Computed values

BSi2P (I-42d) by AM05 -> volume 15 Å³/atom
LuHfNO2 (I212121) by MACE-MPA-0 (machine-learned potential) -> volume 13 Å³/atom
Nb3Rh (Fm-3m) by HISS -> volume 16 Å³/atom; vs experiment: Nb3Rh (Pm-3n): volume = 16.73 Å³/atom (diffraction)
AgNi2Si (I4/mcm) by PBEsol -> volume 12 Å³/atom
V2Al (Cmcm) by r2SCAN+D3(BJ)-ATM -> volume 14 Å³/atom
Na3Li3TePo2 (Imm2), uniaxial strain ε = +2.25% along [001] by PBEsol+D3(BJ) -> volume 28 Å³/atom
WAs2 (C2/m), (001) plane strained biaxially by +1% by MS-B86bl -> volume 17 Å³/atom
Li4Be4AsP3 (Imm2) by HSE06 -> volume 14 Å³/atom
TaTi2Mo5 (I4/mmm) by r²SCAN -> volume 16 Å³/atom
HfAlSe (P4/nmm) by HSE06 -> volume 19 Å³/atom
WFe2 (Fd-3m) by HSE06 -> volume 13 Å³/atom
BeZnS2 (P-4m2), (001) plane strained biaxially by -3% by rSCAN -> volume 16 Å³/atom
TiSiO4 (F-43m), +3% biaxial strain in the (001) plane by PBEsol -> volume 21 Å³/atom
Y4Au3Li (P4/mmm), (001) plane strained biaxially by +1.2% by vdW-DF-C09 -> volume 23 Å³/atom
Cs2NaTa3O9 (P-3m1) by PBEsol -> volume 13 Å³/atom
IrSbP (P21/c), (001) plane strained biaxially by -1.5% by r²SCAN -> volume 18 Å³/atom